Calculated properties

When hexagonal zinc telluride (space group P6₃mc, hexagonal) (+1% uniaxial strain along [0001], other dimensions held) is calculated with PBEsol, the energy relative to the unstrained cell is 0.586 meV/atom and the uniaxial stress, positive in tension is 0.963 GPa. We ran PBEsol on tetragonal ruthenium sesquisilicide (space group P-4c2, tetragonal) and found that its volume is 13.6 Å³/atom. Measurements on it find a volume of 13.47 Å³/atom (diffraction). When monoclinic titanium orthosilicate (space group C2, monoclinic) (+2% biaxial strain in the (001) plane, other dimensions held) is calculated with MS2 (remark: doubtful), the hole mass (harmonic mean over directions) is 1.788 m_e. We ran PET-OMAD-S (machine-learned potential) on trigonal gallium aluminum phosphide GaAlP₂ (space group P3m1, trigonal) (at 6 GPa) and found that its volume is 19.0 Å³/atom. When trigonal Fe₃Co₂Mn intermetallic (space group P-3m1, trigonal) is calculated with PBEsol, the density of states within about 0.2 eV of the Fermi level is 0.946 states/eV per atom, the spin polarisation near the Fermi level is 34.16 % and the largest spin moment on one atom is 2.653 μB. We ran PET-OMat-S (machine-learned potential) on trigonal zirconium molybdenum nitride ZrMoN₂ (space group P-3m1, trigonal) and found that its volume is 11.2 Å³/atom. When BaSi6N8 (space group Imm2) is calculated with PBEsol, the calculated band gap is 3.17 eV. We ran PBEsol on FePt3 (space group P4/mmm) (at 3 GPa) and found that its lattice constant a is 3.851 Å, its lattice constant c is 3.808 Å, its density is 18.85 g/cm³, its mean distance to the nearest neighbour is 2.708 Å, its shortest distance from Fe to its first shell of neighbours is 2.708 Å and its longest distance from Fe to its first shell of neighbours is 2.723 Å. In the lab, FePt3 (isoferroplatinum, Pm-3m) at ambient pressure shows a density of 18.41 g/cm³ (calculated from X-ray cell). We ran r2SCAN on monoclinic Al₄P₃As (space group Pm, monoclinic) (remark: doubtful) and found that its mean electron effective mass is 0.32 m_e. When trigonal GePb₄C (space group P3m1, trigonal) is calculated with LAK, the density of states within about 0.2 eV of the Fermi level is 0.347 states/eV per atom. We ran GW (G0W0@PBEsol) on Mg4ZrN4 (space group P-43m) and found that its calculated band gap is 3.34 eV. When tetragonal zirconium germanate (space group P-4m2, tetragonal) (at 12 GPa) is calculated with PBEsol, the mean electron effective mass is 0.27 m_e. We ran PBE on cubic AuGa₃ intermetallic (space group Pm-3n, cubic) (at 2.5 GPa) (remark: doubtful) and found that its density of states within about 0.2 eV of the Fermi level is 0.426 states/eV per atom. We ran SevenNet-0 (machine-learned potential) on FeCoPd2 (space group Pmmm) and found that its formation energy is 0.03 eV/atom. When hexagonal chromium niobium nitride CrNbN₂ (space group P-6m2, hexagonal) (no spin) is calculated with PBEsol, the volume is 9.3 Å³/atom. We ran PBEsol on cubic V₆FeAu intermetallic (space group Pm-3, cubic) (+2.4% shear strain between [110] and [001]) and found that its mean distance to the nearest neighbour is 2.340 Å, its shortest distance from Fe to its first shell of neighbours is 2.581 Å and its longest distance from Fe to its first shell of neighbours is 2.632 Å. We ran revPBE+D3(BJ) on tetragonal copper mercury lead telluride Cu₂HgPbTe₄ (space group I-42m, tetragonal) and found that its density of states within about 0.2 eV of the Fermi level is 0.269 states/eV per atom. When tetragonal BaTiO3 (space group P4mm) is calculated with PBEsol, the formation energy is -3.22 eV/atom. Measurements on it find a formation enthalpy of -1660 kJ/mol (298 K, Barin's thermochemical tables). We ran r2SCAN on argutite (germanium dioxide) (+2.25% shear strain between [110] and [001]) and found that its calculated smallest direct gap is 2.296 eV. When unstrained GeO2 (rutile, P42/mnm) is measured, the band gap is 4.68 eV (10 K, optical absorption). We ran PBEsol on trigonal Pb₂ZnS₂Se (space group P3m1, trigonal) and found that its density is 7.519 g/cm³, its mean distance to the nearest neighbour is 2.778 Å, its lattice constant a is 3.996 Å, its lattice constant c is 9.945 Å and its mean distance from the Zn site to its 6 nearest neighbours is 2.656 Å. We ran PBEsol on a sheet of WMoS4 and found that its electron affinity is 4.17 eV. When CdHgSTe (space group Pmm2) is calculated with r2SCAN, the density is 6.460 g/cm³, the mean distance to the nearest neighbour is 2.649 Å, the lattice constant a is 4.428 Å, the lattice constant b is 4.433 Å, the lattice constant c is 6.189 Å and the mean distance from the Cd site to its 6 nearest neighbours is 3.187 Å. When orthorhombic indium gallium phosphide In₂GaP₃ (space group Imm2, orthorhombic) is calculated with PBEsol (remark: without LO-TO splitting), the highest zone-center phonon frequency is 361 cm-1. We ran LDA on V2S5 (space group Cmmm) (at 0.5 GPa) (remark: doubtful) and found that its volume is 20.3 Å³/atom.